compound & space group & theory & formation energy [eV/atom] & observed \\
\hline
ZnNbF6 & P63/mmc & r2SCAN & -2.94 & - \\
cubic perovskite sodium antimonate & - & r2SCAN & -1.66 & - \\
Sn$_2$Mn$_2$O$_5$ & P2$_1$/c & r2SCAN+U+rVV10 & -1.82 & - \\
NiTi$_5$N & C2/m & r2SCAN & -0.74 & - \\
V$_2$MnMg$_7$O$_{10}$ & C2/m & r2SCAN+U & -2.75 & - \\
Zn$_2$Co$_3$V & P-3m1 & r2SCAN & -0.05 & - \\
Fe$_{11}$MnB$_{24}$ & Pm & r2SCAN & -0.13 & - \\
MgCO$_3$·5H$_2$O & P-1 & r2SCAN+rVV10 & -1.35 & - \\
InNi$_3$N & Pm-3m & r2SCAN & -0.14 & - \\
OsBiO$_4$ & P-1 & HSE06 & -0.94 & - \\
Ir$_2$SnO$_6$ & Pnnm & r2SCAN+rVV10 & -1.25 & - \\
Cr$_3$Cu$_2$TeS$_4$ & P6/mmm & r2SCAN & -0.51 & - \\
ZnBaSbTe$_4$ & C2/m & r2SCAN & -0.77 & - \\
lithium iron(III) oxide & Fdd2 & HSE06 & -1.84 & LiFeO2 (alloy, Fm-3m): formation enthalpy = -750.7 kJ/mol (solution calorimetry) \\
SnMnZn$_2$O$_6$ & P-31c & r2SCAN+U+rVV10 & -1.83 & - \\
AgZn$_2$P$_2$O$_8$ & P2$_1$/c & r2SCAN & -1.89 & - \\
V2SiO6 & P42/mnm & HSE06 & -2.62 & - \\
Mo$_{10}$Ba$_{10}$O$_{29}$ & P4/m & r2SCAN & -2.58 & - \\
IrTiMnO$_6$ & P2$_1$/c & r2SCAN+U & -2.05 & - \\
Co$_8$LaCa$_7$N$_8$ & I-4m2 & r2SCAN & -0.72 & - \\
Ni$_2$NdSbO$_6$ & P6$_3$/m & r2SCAN+U+rVV10 & -2.03 & - \\
Si$_2$CNF & P3m1 & r2SCAN & -1.29 & - \\
Ta2VNi6Ga3 & I4/mmm & r2SCAN & -0.34 & - \\
Be$_2$CoSi & I-4m2 & r2SCAN & -0.24 & - \\